Simulation summary

Sn2Ge2SSe3 in Pm, (001) biaxial strain, ε = +2.4%
functional: PBE0
theoretical direct gap Eg,dir: 2.017 eV

W2Se3Te in Imm2, (010) biaxial strain, ε = -2.4%
functional: PBE+D3(BJ)
theoretical direct gap Eg,dir: 0.877 eV

manganese telluride in Fm-3m, (111) biaxial strain, ε = +0.5%
functional: RPBE
remark: not the ground state
electronic density of states at the Fermi level N(EF): 0.490 states/eV per atom
mean magnitude of the group velocity on the Fermi surface: 5.098 10⁵ m/s
spin polarisation of the electronic states near the Fermi level: 9.10 %
maximum spin magnetic moment on a single atom: 4.420 μ_B
strain energy Es: 0.223 meV/atom
average in-plane stress (σxx + σyy)/2 (tensile > 0): 0.380 GPa
experiment: unstrained MnTe (P63/mmc): ordered moment 4.35 μB (single crystal, for Mn, single-crystal neutron diffraction at 90 K)

SnSi5C6 in C2, at p = 15 GPa
functional: GGA-PBEsol
direction-averaged hole mass mh (harmonic mean): 0.546 m₀

WVO4 in Cmmm, -2.4% axial strain in the [100] direction
functional: WC
net magnetization: 0.33 Bohr magnetons per atom

AgCrGeO4 in P6_222
functional: PBE+U
formation energy from the elements: -1.58 eV per atom

TaNbO5 in C2/m, -3.6% axial strain in the [010] direction
functional: r²SCAN
electron effective mass m*: 0.78 m₀

PtIr3GeSi3 in Pm
functional: r2SCAN+rVV10
formation energy from the elements: -0.67 eV per atom

CuPt in P4/mmm, at p = 6 GPa
functional: DFT-LDA
mean magnitude of the group velocity on the Fermi surface: 4.094 10⁵ m/s

wurtzite InSb in P63mc
functional: r2SCAN+D3(BJ)
elastic modulus C44: 18.08 GPa
νH: 0.288
HV (empirical estimate): 3.405 GPa
speed of sound (longitudinal, polycrystalline): 3.654 km/s
polycrystalline shear wave velocity: 1.995 km/s
Debye characteristic temperature from elastic data: 203.2 K
experiment: InSb (F-43m): Knoop hardness 2.16 GPa, longitudinal speed of sound 3.59 km/s (293 K), transverse speed of sound 1.91 km/s (293 K); InSb (sphalerite, F-43m): Poisson's ratio 0.27; InSb (zincblende, F-43m): Debye temperature 200 K (0 K)

Y2CoGa8 in P4/mmm, (110) biaxial strain, ε = +2.4%
functional: DFT-LDA
average DOS within approximately ±0.4 eV of the Fermi level: 0.345 states/eV per atom
strain energy Es: 11.43 meV/atom
average in-plane stress (σxx + σyy)/2 (tensile > 0): 4.403 GPa

CdHgTe2 in P3m1, P3m1 order with 50% unlike pairs
functional: DFT-LDA
remark: doubtful: it includes the strain energy of another functional's geometry
total energy with respect to the P3m1 configuration with 38% unlike-atom pairs: 0.468 meV/atom

WTaSe2Te2 in P-6m2
functional: rev-vdW-DF2
average DOS within approximately ±0.2 eV of the Fermi level: 0.704 states/eV per atom

IrRh in Pmmm, -1% axial strain in the [001] direction
functional: r²SCAN
average DOS within approximately ±0.2 eV of the Fermi level: 1.073 states/eV per atom
strain energy Es: 2.398 meV/atom
tension-positive uniaxial stress: -5.453 GPa

B2 ScAl in Pm-3m
functional: GGA-PBEsol
V/N: 18.7 Å^3/atom

zirconium tetraiodide in P-43m, (001) biaxial strain, ε = +1%
functional: DFT-LDA
remark: doubtful
electron effective mass m*: 1.69 m₀

Y3AlN4 in P3m1
functional: GGA-PBEsol
theoretical Eg: 1.59 eV

YAlN2 in P3m1
functional: mBJ
direction-averaged hole mass mh (harmonic mean): 2.314 m₀

Ba2Ni4Ge5 in Cmcm
functional: GGA-PBE
formation energy from the elements: -0.42 eV per atom

ZrGeH2 in Pmm2
functional: PET-OMat-S (machine-learned potential)
remark: doubtful: it relaxed to a cell whose proportions differ from the given one's by over 8%; without LO-TO splitting
highest Γ-point phonon frequency: 1471 cm⁻¹

Th2CeO6 in Immm, +1.6% strain along [001], no Poisson relaxation
functional: r2SCAN+D4
remark: doubtful
direction-averaged hole mass mh (harmonic mean): 1.316 m₀

Th2FeS5 in C2/c, spins alternating (001) planes
functional: GGA-PBEsol
V/N: 20.4 Å^3/atom

Fe7Co3Pd3Ni in P4mm, (001) biaxial strain, ε = +3.6%
functional: GGA-PBE
relative change in the (001) interplanar spacing: -5.373 %

MgZnW2O8 in P2
functional: GGA-PBE
electron effective mass m*: 1.73 m₀